Simulation summary

- InGaS3 (R32): DFT-PBE (remark: doubtful: it includes the strain energy of another functional's geometry) ΔH_f -0.51 eV/atom
- ilmenite-type lithium metatantalate (R-3): DFT-PBEsol (remark: doubtful: it includes the strain energy of another functional's geometry) ΔH_f -2.74 eV/atom; vs experimental value: LiTaO3 (hexagonal, R3c): formation enthalpy = -1419.2 kJ/mol (298 K)
- AgO4I (I41/a): SevenNet-0 (machine-learned potential) ΔH_f -0.16 eV/atom
- Pd2SnGe (Pmn21): r2SCAN+rVV10 (remark: doubtful: it includes the strain energy of another functional's geometry) ΔH_f -0.48 eV/atom
- Hf3TiN2 (Amm2): PET-OMat-S (machine-learned potential) ΔH_f -1.29 eV/atom
- H4SnN2F2 (C2/m): vdW-DF-C09 (remark: doubtful: it includes the strain energy of another functional's geometry) ΔH_f -1.11 eV/atom
- InAlN2 (Pm): DFT (LDA) ΔH_f -1.03 eV/atom
- PbCdSeTe (R3m): PET-MAD-S 1.6 (machine-learned potential) ΔH_f -0.56 eV/atom
- zinc-blende cadmium(II) selenide: PET-OMat-S+D3(BJ) (machine-learned potential) ΔH_f -0.55 eV/atom; vs experimental value: CdSe (α, P63mc): formation enthalpy = -142.6 kJ/mol (298.15 K, Knudsen/torsion effusion)
- GeSiP2 (Cm), sheet, 1 layer: DFT (LDA) (remark: doubtful: it includes the strain energy of another functional's geometry) ΔH_f -0.01 eV/atom
- Sr4Se3S (Pm-3m): DFT (LDA) ΔH_f -2.16 eV/atom
- Ga4TeSe3 (P2/m), sheet, 1 layer: r2SCAN+D3(BJ) ΔH_f -0.55 eV/atom
- AgCu2Sn (P-6m2): rev-vdW-DF2 (remark: doubtful: it includes the strain energy of another functional's geometry) ΔH_f 0.16 eV/atom
- In2Al8P5As5 (Cm): DFT-r2SCAN ΔH_f -0.61 eV/atom
- IrCoGe2 (P21): DFT-PBEsol ΔH_f -0.24 eV/atom
- ReRu (P-3m1): DFT-PBE ΔH_f -0.04 eV/atom
- WOSe (P-6m2): DFT (LDA) ΔH_f -1.21 eV/atom
- Ni2AuSn (Fm-3m): DFT-PBEsol ΔH_f -0.14 eV/atom
- Ti2ZrCN2 (I4/mmm): DFT-r2SCAN ΔH_f -1.59 eV/atom
- Hf4Ti2C3N3 (C2/m): DFT-PBEsol ΔH_f -1.50 eV/atom
- PtPdNi2Ge4 (Pm): DFT-r2SCAN ΔH_f -0.35 eV/atom
- Cs2Rb2IrCuC4 (P3m1): DFT-PBEsol ΔH_f 0.23 eV/atom
- Pt6Si3Ge (C2/m): PET-OMat-S (machine-learned potential) ΔH_f -0.61 eV/atom
- Nb6CN2 (P-31m): PET-OMat-S (machine-learned potential) ΔH_f -0.74 eV/atom
- HfTiV2O8 (Cm): DFT-PBE ΔH_f -2.82 eV/atom
- δ-GaSe (P63mc): DFT-PBE (remark: doubtful: it includes the strain energy of another functional's geometry) ΔH_f -0.58 eV/atom; vs experimental value: GaSe (P-6m2): formation enthalpy = -159 kJ/mol (298 K)
- ThCr2Si2-type LaPd2As2: WC (remark: doubtful: it includes the strain energy of another functional's geometry) ΔH_f -0.91 eV/atom
- TiSnSe4 (P2/m), 2D slab, thickness 1 layer: DFT (LDA) (remark: doubtful: it includes the strain energy of another functional's geometry) ΔH_f -0.64 eV/atom
- KHg2 (Imma): SevenNet-0 (machine-learned potential) ΔH_f -0.30 eV/atom; vs experimental value: formation enthalpy = -0.267 eV/atom (orthorhombic, 298 K)
- YAl3N4 (Cmmm): DFT (LDA) (remark: doubtful: it includes the strain energy of another functional's geometry) ΔH_f -1.51 eV/atom
- HfZrSi2 (P21/c): r2SCAN+SOC (remark: doubtful: it includes the strain energy of another functional's geometry) ΔH_f -0.92 eV/atom
- IrNi2Cu (Pmmm): PET-OMat-S (machine-learned potential) ΔH_f 0.04 eV/atom